DFT results

* monoclinic PtNi₃Si₄ in Pm, neutral vacant nickel site (site 2 of 3), 32-atom simulation cell, with respect to the elemental phases: SevenNet-l3i5 (machine-learned potential) defect formation energy 1.44 eV
* hexagonal InTe in P6₃/mmc, 2D sheet, 3-layer: HSE06@PBE computed energy gap 1.11 eV [experiment: InTe (P63/mmc): band gap 2.1 eV (film, 1 layer, scanning tunnelling spectroscopy)]
* monoclinic Ni₇PtGeSi₃ in Pm: DFT-PBE E_f -0.49 eV per atom
* orthorhombic AuSn₂ in Pbca, indium substituting for tin (site 1 of 2), substitution level 1/16: DFT-PBE a-axis length 7.067 Å, b-axis lattice constant 7.133 Å, lattice constant c 12.17 Å, ⟨d⟩ from the doped site to its 4 NNs 2.879 Å, relative change in mean atomic volume 0.164 %
* tetragonal Na₂HgO₂ in I4/mmm, (110) facet, t_film = 4.9 Å: DFT-PBE γ_surf 0.22 J m-2
* monoclinic V₂TaMoC₄ in C2/m, (010) facet, t_film = 6.0 Å: DFT-r2SCAN N(E) within ~0.2 eV of E_F 0.608 states/eV per atom
* Mn₂AlB₂ MAB phase, (100) facet, t_film = 8.6 Å: PET-OMat-S (machine-learned potential) γ_surf 3.01 J m-2
* hexagonal PtO₂ in P6₃mc, 2D sheet, 2-layer: HSE06@PBE computed direct gap E_g,dir 3.585 eV